Calculated properties

Ge3Si5 (P3m1)
functional: LDA
calculated Eg (direct): 0.218 eV

WMoO6 (tungsten molybdenum oxide) (#25)
functional: LDA
calculated Eg (direct): 0.626 eV

W3MoS8 (tungsten molybdenum sulfide) (#187), shear strain of +1.5% between the [1-100] and [0001] directions
functional: PBE+D3(BJ)
calculated Eg (direct): 1.495 eV
experimental value: Mo0.25W0.75S2 (alloy, P63/mmc): band gap = 2.27 eV (1 layer, 300 K, scanning tunnelling spectroscopy)

β-Si3N4 (P63/m), -1.5% uniaxial strain along [0001]
functional: HSE06
calculated Eg (direct): 6.189 eV
experimental value: unstrained Si3N4 (c (cubic), Fd-3m): band gap = 4.8 eV

Na2TaNbO6 (R3)
functional: HSE06@PBE
calculated Eg (direct): 4.506 eV

YGaAl2N4 (yttrium gallium aluminum nitride) (#25)
functional: revPBE
calculated Eg (direct): 0.850 eV

Cs4BiTaCl12 (R-3m)
functional: PBE0@PBE
calculated Eg (direct): 3.090 eV

GaIn3N4 (P3m1)
functional: HSE06
calculated Eg (direct): 0.998 eV